DFT results

When the In3PAsSb(010) surface [Cm] (d_slab = 8.7 Å) is calculated with SCAN, the electron affinity is 3.91 eV.
When a neutral S vacancy (site 1 of 2) in Si2TeS3 [C2] (36-atom cell, from the pure elements) is calculated with DFT (PBE), the formation energy is 2.07 eV.
When VSn4S5Se5 [Cm] is calculated with PBE+D3(BJ), the formation energy is -0.47 eV per atom.
When As substituting for S (site 5 of 5) in Cd6S5Se [P3m1] (20% As) is calculated with r2SCAN+D3(BJ), the theoretical gap between filled and empty levels is 0.000 eV.
When RhRu2 [P-3m1] is calculated with DFT (PBE), the lattice constant a is 2.697 Å, the lattice constant c is 6.617 Å, the density is 12.16 g/cm³, the mean distance to the nearest neighbour is 2.656 Å and the shortest distance between two atoms is 2.635 Å.
When bulk TlInS2 (layered, C2/c) is measured, the smallest direct gap is 2.58 eV (10 K, absorption and reflection spectroscopy). When the (11-20) surface of TlInS2-II [R-3m] (7.7 Å film) is calculated with DFT (PBEsol), the theoretical smallest direct gap is 0.929 eV.
We ran DFT (PBEsol) on Zr2NbCN2 [Cm] and found that its formation energy is -1.04 eV per atom.
When an ultrathin sheet of MoReS3Se [Pmn21] (1 ML) is calculated with DFT-LDA (remark: doubtful: it includes the strain energy of another functional's geometry), the formation energy is -0.65 eV per atom.
When ZrTi3S5O3 [Amm2] is calculated with DFT (PBE), the density is 3.413 g/cm³, the mean distance to the nearest neighbour is 2.081 Å, the lattice constant a is 6.590 Å, the lattice constant b is 8.350 Å, the lattice constant c is 7.837 Å and the mean distance from O to its 3 nearest neighbours is 2.072 Å.
Experimentally, bulk HfS2 (P-3m1) has a band gap of 1.96 eV. When an ultrathin sheet of 1T-HfS2 (4-layer-thick film) is calculated with PBE0@PBE, the theoretical band gap is 2.64 eV.
We ran PBE0@PBE on the SiSe2(110) surface [I-42d] (d_slab = 12.1 Å) and found that its theoretical smallest direct gap is 3.708 eV.
We ran DFT (PBE) on the NbGaC2(11-20) surface [P-3m1] (d_slab = 7.0 Å) and found that its theoretical band gap is 0.00 eV.